Calculated properties

Formula, Symmetry, Functional, Remark, Formation enthalpy [eV atom⁻¹], experiment
SnHfSi2O7, C2, SevenNet-0 (machine-learned potential), -, -2.7, -
HfZrMn4, F-43m, AM05, doubtful: it includes the strain energy of another functional's geometry, -0.3, -
MgPbC4N4S4, I-4, DFT (LDA), doubtful: it relaxed to a cell whose proportions differ from the given one's by over 8%, -0.1, -
PdAuAgIn, I-4m2, DFT (PBEsol), -, -0.3, -
Ag2ZnGeTe4, I-42m, r2SCAN+SOC, -, -0.2, -
CdZn3Te2Se2, Amm2, vdW-DF3-opt1, -, -0.5, -
tin disulfide (SnS2), I4/mcm, SCAN+rVV10, -, -0.2, "SnS2 (berndtite, P-3m1): formation enthalpy -40 kcal/mol"
CrNi4, I4/m, RPA@r2SCAN, -, 0.0, -
La2CuAgGe2, P-6m2, DFT (PBEsol), -, -0.6, -
Ba3SrCa2F6, C2/m, BLYP, -, -3.2, -
CdZn2STe2, I-4m2, DFT (PBEsol), -, -0.5, -
ScPtCuIn, F-43m, SCAN, -, -0.8, -
Na4AlInI6, C2/m, r2SCAN+SOC, -, -1.1, -
strontium orthoplumbate (Sr2PbO4), Pbam, r2SCAN+rVV10, -, -2.3, "formation enthalpy -1565 kJ/mol (powder, 298.15 K, isoperibol solution calorimetry in 6M HCl)"
Sr2CaIn2As4, C2/m, DFT (PBEsol), -, -0.8, -
Zr3S3Se2Te, P3m1, r2SCAN+D3(BJ)+SOC, -, -1.6, -
In4GaN5, R-3m, PET-MAD-S 1.6 (machine-learned potential), -, 0.0, -
TaWMo4, Cmmm, AM05, -, -0.1, -
Ba3BeN2O, P4/mmm, DFT (r2SCAN), -, -1.4, -
CaPbTi2O6, P4mm, DFT (LDA), -, -3.1, -
LiMgPtSb, F-43m, DFT (LDA), -, -0.7, -
In2Al3As4Sb, R3m, DFT (r2SCAN), -, -0.4, -
In2SeBr4, I4/mmm, DFT (LDA), -, -0.6, -
ordered K0.2Na0.8Cl, R-3m, hybrid DFT (HSE06), -, -2.0, -
B5P2AsSb2, R3m, DFT (r2SCAN), -, 0.0, -
phosphorus trichloride (PCl3), P-1, r2SCAN+rVV10, -, -0.9, -
LuSc3In2N6, P3m1, DFT (PBEsol), -, -1.3, -
Pt5Pd3, R-3m, MS0, -, 0.0, -
NbPt3, P63/mmc, DFT (r2SCAN), -, -0.7, -
Hf2RuN3, Immm, r2SCAN+rVV10, -, -1.3, -
Au2Ni3Sn2, R-3m, DFT (r2SCAN), -, -0.1, -
MgCdZn2S4, R3m, MACE-MPA-0 (machine-learned potential), -, -0.9, -